Simulation summary

Ag$_{2}$InBSe$_{4}$ [I$\bar{4}$, no. 82] by r2SCAN meta-GGA (remark: doubtful) → lattice thermal conductivity across the c axis at 300 K 0.667 W/(m K)
Zr$_{3}$GeO$_{8}$ [I$\bar{4}$2m, no. 121] by r2SCAN meta-GGA (remark: doubtful: two programs disagree under PBEsol) → lattice thermal conductivity across the c axis at 300 K 4.835 W/(m K)
tetragonal PbTiO3 [P4mm], +2% uniaxial strain along [100] by DFT (PBEsol) (remark: doubtful: two programs disagree under PBEsol) → lattice thermal conductivity across the c axis at 300 K 4.582 W/(m K) [experimental value: unstrained PbTiO3 (P4mm): thermal conductivity = 5.03 W/(m K) (300 K)]
BaAlBO$_{3}$F$_{2}$ [P6$_{3}$/m, no. 176] by r2SCAN meta-GGA (remark: doubtful) → lattice thermal conductivity across the c axis at 300 K 3.012 W/(m K)
ordered CdS$_{0.75}$Te$_{0.25}$ [P3m1, no. 156] by r2SCAN meta-GGA (remark: doubtful) → lattice thermal conductivity across the c axis at 300 K 4.603 W/(m K)
In$_{8}$Bi$_{3}$P$_{5}$ [I$\bar{4}$m2, no. 119] by r2SCAN meta-GGA (remark: metallic, and in good metals electrons carry most of the heat; the lattice part leaves out scattering by electrons, so may be too high) → lattice thermal conductivity across the c axis at 300 K 5.207 W/(m K), lattice thermal conductivity along the c axis at 300 K 4.793 W/(m K)
ordered CdSe$_{0.5}$S$_{0.5}$ [P3m1, no. 156], 1/1 SL by r2SCAN meta-GGA (remark: doubtful: two programs disagree under PBEsol) → lattice thermal conductivity across the c axis at 300 K 9.063 W/(m K)
ordered Sc$_{0.4}$Ga$_{0.2}$Al$_{0.4}$N [R$\bar{3}$m, no. 166] by r2SCAN meta-GGA (remark: doubtful) → lattice thermal conductivity across the c axis at 300 K 10.95 W/(m K)
Zn$_{2}$SO [P$\bar{4}$m2, no. 115] by DFT (PBEsol) → lattice thermal conductivity across the c axis at 300 K 18.82 W/(m K), lattice thermal conductivity along the c axis at 300 K 14.07 W/(m K), mean lattice thermal conductivity at 300 K with a single isotope of each element 17.95 W/(m K)
ScCu$_{2}$InO$_{4}$ [P$\bar{3}$m1, no. 164] by DFT (PBEsol) (remark: doubtful: two programs disagree under PBEsol) → lattice thermal conductivity across the c axis at 300 K 15.96 W/(m K), mean lattice thermal conductivity at 300 K with a single isotope of each element 17.39 W/(m K)
beta-cristobalite silicon(IV) oxide [I$\bar{4}$2d, no. 122], +2.4% shear, axes [110] and [001] by DFT (PBEsol) (remark: doubtful: two programs disagree under PBEsol) → lattice thermal conductivity across the c axis at 300 K 8.544 W/(m K), lattice thermal conductivity along the c axis at 300 K 8.082 W/(m K), mean lattice thermal conductivity at 300 K with a single isotope of each element 8.403 W/(m K) [experimental value: unstrained SiO2 (low quartz, P3121): thermal conductivity = 6.5 W/(m K) (single crystal, in the basal plane, 298 K); unstrained SiO2 (quartz, P3121): thermal conductivity = 13 W/(m K) (single crystal, along c, approximate value)]